Computed values

Task: estimate the r²SCAN result for sodalite-type Mg4N12P6S.
Answer: atomic volume 12.4 A^3/atom
In the lab, it shows a volume of 12.37 Å³/atom (diffraction).

Q: What does mBEEF give for InSb2Sn in Cmmm, no. 65?
A: The atomic volume is 28.1 A^3/atom.

Task: estimate the optPBE-vdW result for HgNa2S4Si in I-42m, no. 121 (-4.5% [110] uniaxial strain).
Answer: atomic volume 24.4 A^3/atom

Task: estimate the r²SCAN+D3(BJ) result for In3Ga3S3TeSe2 in P31m.
Answer: atomic volume 26.5 A^3/atom

Task: estimate the GGA-PBEsol result for BiSbTe6Y2 in Pm, no. 6.
Answer: atomic volume 31.4 A^3/atom

Task: estimate the HSE result for Ag2Cs2HfS3Se in P1, no. 1.
Answer: atomic volume 30.9 A^3/atom

Task: estimate the r²SCAN result for ordered Ge0.625Si0.375 in Pm, no. 6 ((001) biaxial strain, ε = +1.2%).
Answer: atomic volume 22.1 A^3/atom

Task: estimate the r²SCAN result for Cu3AsS4 in P-43m.
Answer: atomic volume 18.2 A^3/atom
Measurements on Cu3AsS4 (Pmn21) find a volume of 18.46 Å³/atom (diffraction).

Task: estimate the r²SCAN result for KInS in Pnma.
Answer: atomic volume 27.4 A^3/atom

Task: estimate the rev-vdW-DF2 result for LaCuSe2 in R-3m.
Answer: atomic volume 33.8 A^3/atom
Experimentally, LaCuSe2 (P21/c) has a volume of 23.06 Å³/atom (diffraction).

Task: estimate the r²SCAN result for GeIrLiZr in F-43m, no. 216.
Answer: atomic volume 15.3 A^3/atom

Task: estimate the LDA result for NSbTi2 in P63/mmc, no. 194.
Answer: atomic volume 13.8 A^3/atom

Task: estimate the GGA-PBEsol result for AlIn4P3Sb2 in Imm2, no. 44 (pressurized to 8 GPa).
Answer: atomic volume 24.9 A^3/atom

Task: estimate the GGA-PBEsol result for Cu5Pd in P-62m, no. 189.
Answer: atomic volume 11.9 A^3/atom

Task: estimate the MACE-MPA-0 (machine-learned potential) result for AgNiRuTa in Pmmm, no. 47.
Answer: atomic volume 14.7 A^3/atom

Q: What does rVV10 give for Cl6Rb2Zr in R-3, no. 148 ((11-20) biaxial strain, ε = +2.4%)?
A: The atomic volume is 29.3 A^3/atom.
Experiment gives unstrained Cl6Rb2Zr (Fm-3m) a volume of 29.29 Å³/atom (diffraction).

Q: What does GGA-PBEsol give for AgSSeY in Cmm2, no. 35?
A: The atomic volume is 22.2 A^3/atom.

Task: estimate the r²SCAN result for Ge5SSe3Te in R3m, no. 160.
Answer: atomic volume 24.0 A^3/atom

Task: estimate the r²SCAN result for Cu2ZnGeTe4 in I-4 (-0.5% biaxial strain in the (001) plane).
Answer: atomic volume 27.1 A^3/atom

Task: estimate the r²SCAN+D4 result for CsMgN3O6 in R3, no. 146.
Answer: atomic volume 13.4 A^3/atom

Q: What does r²SCAN give for Nb3Sb in Pm-3n (-1.2% biaxial strain in the (110) plane)?
A: The atomic volume is 18.2 A^3/atom.
In the lab, unstrained Nb3Sb (Pm-3n) shows a volume of 18.24 Å³/atom (diffraction).

Task: estimate the PET-MAD-S 1.6+D3(BJ) (machine-learned potential) result for Mg2AgInTe4 in I-42m.
Answer: atomic volume 33.1 A^3/atom

Q: What does HSE give for NNb2 in R-3m, no. 166?
A: The atomic volume is 13.4 A^3/atom.

Task: estimate the HSE06+D3(BJ) result for S5SeSnZr2 in P3m1, no. 156 (pressurized to 2 GPa).
Answer: atomic volume 20.9 A^3/atom

Q: What does AM05 give for LiZrPtIn in F-43m (+1% biaxial strain in the (001) plane)?
A: The atomic volume is 17.1 A^3/atom.

Task: estimate the MACE-MPA-0 (machine-learned potential) result for N2Ti3W in Imma, no. 74.
Answer: atomic volume 12.3 A^3/atom

Task: estimate the WC result for HfK2MgTe4 in I-42m, no. 121.
Answer: atomic volume 33.2 A^3/atom

Q: What does PET-MAD-S 1.6 (machine-learned potential) give for GeIr3 in I4/mcm, no. 140?
A: The atomic volume is 14.2 A^3/atom.

Task: estimate the HSE result for CdHfN2 in R-3m, no. 166 ((0001) biaxial strain, ε = -0.8%).
Answer: atomic volume 12.4 A^3/atom

Q: What does HSE06+D3(BJ) give for HfS3Se3Sn2 in P3m1, no. 156?
A: The atomic volume is 22.9 A^3/atom.

Q: What does r²SCAN+D4 give for CdCl6Cs2Sr in Fm-3m, no. 225 ((110) biaxial strain, ε = +1.6%)?
A: The atomic volume is 32.7 A^3/atom.

Task: estimate the AM05 result for AlN in F-43m.
Answer: atomic volume 10.5 A^3/atom
As measured, AlN (P63mc) has a volume of 10.43 Å³/atom (diffraction).